We ran PET-OMAD-S (machine-learned potential) on InAuSb2 in P3m1 (remark: without LO-TO splitting) and found that its highest Γ-point phonon frequency is 170 cm-1.
When GaIn$_{3}$Se$_{4}$ in I$\bar{4}$2m, tetragonal is calculated with DFT (r2SCAN) (remark: without LO-TO splitting), the highest Γ-point phonon frequency is 254 cm-1.
We ran DFT (PBE) on ZnSiN$_{2}$ in P3m1, trigonal (at 6 GPa) (remark: without LO-TO splitting) and found that its highest Γ-point phonon frequency is 1015 cm-1.
When ZrCe$_{3}$O$_{8}$ in C2/m, monoclinic (at 5 GPa) is calculated with DFT (PBEsol) (remark: without LO-TO splitting), the highest Γ-point phonon frequency is 594 cm-1.
We ran DFT (PBEsol) on ZnCd$_{3}$S$_{4}$ in P$\bar{4}$3m, cubic (+0.5% biaxial strain in the (001) plane) (remark: without LO-TO splitting) and found that its highest Γ-point phonon frequency is 296 cm-1.
When InBN2 in P-4m2 is calculated with DFT (PBE) (remark: without LO-TO splitting), the highest Γ-point phonon frequency is 863 cm-1.
When SnTa4C3Ge2 in P3m1 is calculated with PET-MAD-S 1.6 (machine-learned potential) (remark: doubtful: it relaxed to a cell whose proportions differ from the given one's by over 8%; without LO-TO splitting), the highest Γ-point phonon frequency is 719 cm-1.
We ran RPBE+D3 on NaKH$_{2}$ in P4/mmm, tetragonal (+3% shear strain between [110] and [001]) (remark: without LO-TO splitting) and found that its highest Γ-point phonon frequency is 760 cm-1.
We ran SevenNet-l3i5 (machine-learned potential) on AlYLa$_{2}$O$_{6}$ in R$\bar{3}$, rhombohedral (remark: without LO-TO splitting) and found that its highest Γ-point phonon frequency is 661 cm-1.
When Ti5SnC6 in C2/m is calculated with GFN1-xTB (tight binding) (remark: without LO-TO splitting), the highest Γ-point phonon frequency is 688 cm-1.
We ran SevenNet-0 (machine-learned potential) on Nb$_{2}$ZrHfN$_{4}$ in P2/m, monoclinic (remark: without LO-TO splitting) and found that its highest Γ-point phonon frequency is 453 cm-1.
We ran MACE-MPA-0 (machine-learned potential) on TiNbS4 in Cmmm (remark: without LO-TO splitting) and found that its highest Γ-point phonon frequency is 361 cm-1.
We ran DFT (PBEsol) on InAl$_{3}$ in I4/mmm, tetragonal (+2% biaxial strain in the (001) plane, other dimensions held) (remark: without LO-TO splitting) and found that its highest Γ-point phonon frequency is 237 cm-1.
We ran DFT (PBEsol) on TaScBa$_{2}$O$_{6}$ in P4/mmm, tetragonal (+1.5% uniaxial strain along [100]) (remark: without LO-TO splitting) and found that its highest Γ-point phonon frequency is 758 cm-1.
We ran rev-vdW-DF2 on BAs in P6$_{3}$/mmc, hexagonal (-1.5% biaxial strain in the (0001) plane) (remark: without LO-TO splitting) and found that its highest Γ-point phonon frequency is 861 cm-1. When unstrained BAs (zinc blende, F-43m) is measured, the highest zone-centre phonon is 698 cm⁻¹ (single crystal, 294 K, Raman spectroscopy).
When NbNaO$_{3}$ in Amm2, orthorhombic is calculated with DFT (PBEsol) (remark: without LO-TO splitting), the highest Γ-point phonon frequency is 627 cm-1.
We ran SevenNet-0 (machine-learned potential) on D022 Al$_{3}$Nb in I4/mmm, tetragonal (remark: without LO-TO splitting) and found that its highest Γ-point phonon frequency is 312 cm-1.
We ran rVV10 on SnGeO$_{2}$ in P4/nmm, tetragonal (-0.75% biaxial strain in the (001) plane) (remark: without LO-TO splitting) and found that its highest Γ-point phonon frequency is 513 cm-1.
We ran DFT (PBE) on sphalerite ZnTe (+3% uniaxial strain along [110]) (remark: without LO-TO splitting) and found that its highest Γ-point phonon frequency is 168 cm-1. When unstrained ZnTe (zinc blende, F-43m) is measured, the highest zone-centre phonon is 177 cm⁻¹ (single crystal, 300 K, off-resonance Raman).
We ran DFT (PBE) on cubic perovskite ZnRbF$_{3}$ in Pm$\bar{3}$m, cubic (+0.5% biaxial strain in the (111) plane) (remark: without LO-TO splitting) and found that its highest Γ-point phonon frequency is 326 cm-1.
We ran DFT (PBEsol) on NaP in P4/mmm, tetragonal (remark: without LO-TO splitting) and found that its highest Γ-point phonon frequency is 285 cm-1.
We ran vdW-DF-C09 on GaBP$_{2}$ in P3m1, trigonal (remark: without LO-TO splitting) and found that its highest Γ-point phonon frequency is 708 cm-1.
We ran DFT (r2SCAN) on α-MoB$_{2}$ in P6/mmm, hexagonal (remark: doubtful: differences from other cells or methods may come from unequal k-meshes, smearings or other settings; without LO-TO splitting) and found that its highest Γ-point phonon frequency is 847 cm-1.
When B2 PdAl in Pm-3m (at 5 GPa) is calculated with rSCAN (remark: without LO-TO splitting), the highest Γ-point phonon frequency is 247 cm-1.